DFT results

formula & symmetry & case & functional & remark & result & expt. \\
\hline
InB2N3 & #42 & - & rev-vdW-DF2 & - & volume 12 Å³ per atom & - \\
V2SnCGe2 & #119 & - & r²SCAN+rVV10 & - & density of states within about 0.2 eV of the Fermi level 0.605 states/eV per atom & - \\
Ba2AlTaO6 (barium aluminum tantalum oxide) & #123 & - & HSE06@PBE & - & calculated band gap 2.8 eV & - \\
PtPdAu2 & P2/m & -0.75% uniaxial strain along [100] & EAM (force field) & - & energy relative to the unstrained cell 0.264 meV/atom; uniaxial stress, positive in tension -0.714 GPa & - \\
TaSbO5 & #107 & at 7.5 GPa & DFT-PBE & - & calculated smallest direct gap 2.035 eV & - \\
AuBO2 & #156 & - & TPSS & - & calculated band gap 0.0 eV & - \\
TiSnPt2S8 (titanium tin platinum sulfide) & #12 & +2.4% biaxial strain in the (001) plane & GFN1-xTB (tight binding) & doubtful: it relaxed to a cell whose proportions differ from the given one's by over 8% & electron effective mass 1.06 electron masses & - \\
CaTiCo10 intermetallic & #191 & -4.5% biaxial strain in the (0001) plane & DFT-PBE & doubtful & lattice constant a 4.559 Å; lattice constant c 8.200 Å; density 7.620 g/cm³; mean distance to the nearest neighbour 2.390 Å; shortest distance from Ca to its first shell of neighbours 2.632 Å; longest distance from Ca to its first shell of neighbours 2.632 Å & - \\
CaZrIr6Si4 (calcium zirconium iridium silicide) & #191 & at 6 GPa & DFT-PBE & - & lattice constant a 5.443 Å; lattice constant c 7.368 Å; density 12.27 g/cm³; mean distance to the nearest neighbour 2.530 Å; shortest distance from Si to its first shell of neighbours 2.399 Å; longest distance from Si to its first shell of neighbours 2.443 Å & - \\
tetragonal SrC2 & #139 & +3% uniaxial strain along [110] & GW (G0W0@PBE) & - & calculated smallest direct gap 4.382 eV & - \\
InGaAl2Sb4 & Pmm2 & at 1 GPa & HSE06@PBE & - & calculated band gap 1.1 eV & - \\
CdI2-type SiS2 & #164 & - & DFT (LDA) & doubtful: it includes the strain energy of another functional's geometry & energy relative to the Ibam structure -17.41 meV/atom & - \\
SiGe7 & #156 & - & DFT-PBEsol & without LO-TO splitting & highest zone-center phonon 392 cm⁻¹ & - \\
Ni3Sn2Bi2 & Cm & - & DFT (LDA) & - & volume 18 Å³ per atom & - \\
hexagonal BN & - & +2.4% uniaxial strain along [1-100] & r²SCAN+rVV10 & - & energy relative to the unstrained cell 13.17 meV/atom; uniaxial stress, positive in tension 20.25 GPa & - \\
fcc Ta & - & - & DFT-PBE & - & density of states within about 0.2 eV of the Fermi level 1.222 states/eV per atom; mean Fermi velocity 5.538 10⁵ m/s; energy relative to the bcc structure 238.5 meV/atom & - \\
Cu2O & Pn-3m & -1.2% biaxial strain in the (110) plane & rigid-ion Morse (force field) & - & lowest optical phonon at the zone centre (negative if imaginary) -45.05 cm⁻¹ & - \\
Ga2AlP3 & I-4m2 & - & DFT-PBEsol & - & calculated smallest direct gap 1.665 eV & - \\
InLuSi2O7 & #5 & - & MACE-MPA-0 (machine-learned potential) & - & bulk modulus 147 GPa & - \\
MnSbO3 & R3m & -2% biaxial strain in the (0001) plane & DFT-PBEsol & - & volume 12 Å³ per atom & - \\
Sc3AlN4 (scandium aluminum nitride) & #166 & -1% uniaxial strain along [11-20] & DFT-PBEsol & doubtful: the gap is so narrow that the bands may be crossed or inverted & calculated band gap 0.1 eV & - \\
YSc3Al3N7 (yttrium scandium aluminum nitride) & #160 & +3.6% biaxial strain in the (0001) plane & PET-MAD-S 1.6 (machine-learned potential) & - & energy relative to the unstrained cell 40.36 meV/atom; mean in-plane stress, positive in tension 16.21 GPa & - \\
rock salt InN & #225 & +0.75% biaxial strain in the (001) plane & DFT-PBE & doubtful & density of states within about 0.2 eV of the Fermi level 0.009 states/eV per atom & - \\
PbSnP2 & R3m & - & PBE+D3(BJ) & - & electron effective mass 0.39 electron masses & - \\
Gd2Sn2O7 & Fd-3m & -4.5% biaxial strain in the (001) plane, other dimensions held & DFT-PBE & - & mean distance to the nearest neighbour 2.082 Å; shortest distance from Sn to its first shell of neighbours 2.023 Å; longest distance from Sn to its first shell of neighbours 2.036 Å & - \\
NbP & P63/mmc & - & DFT-PBE & - & density 6.336 g/cm³; mean distance to the nearest neighbour 2.541 Å; lattice constant a 3.438 Å; lattice constant c 6.342 Å; mean distance from the P site to its 6 nearest neighbours 2.541 Å & NbP (tetragonal, I41md): density = 6.5 g/cm³ (298 K) \\
Cu3SbTe4 & #221 & - & DFT-PBEsol & without LO-TO splitting & highest zone-center phonon 209 cm⁻¹ & - \\
B2 RuTi & #221 & - & DFT-PBEsol & - & volume 14 Å³ per atom & volume = 14.47 Å³/atom (diffraction) \\
Pt3NiSi4 (platinum nickel silicide) & #6 & +2% biaxial strain in the (001) plane & LAK & - & density of states within about 0.2 eV of the Fermi level 0.239 states/eV per atom & - \\
SnGeSi2O8 & #35 & -1.6% biaxial strain in the (100) plane & rigid-ion Morse (force field) & - & energy relative to the unstrained cell 8.773 meV/atom; mean in-plane stress, positive in tension -9.452 GPa & - \\
tetragonal TiBaO3 & - & +3.6% shear strain between [110] and [001] & TASK & doubtful: the cells may differ in a second way, such as a distortion that only some of them made, so their differences needn't come from the stated change & calculated smallest direct gap 3.345 eV & unstrained TiBaO3 (P4mm): smallest direct gap = 3.05 eV (298 K, optical absorption) \\
SrZnOsO4 (strontium zinc osmium oxide) & #107 & - & optB86b-vdW & - & calculated band gap 0.0 eV & - \\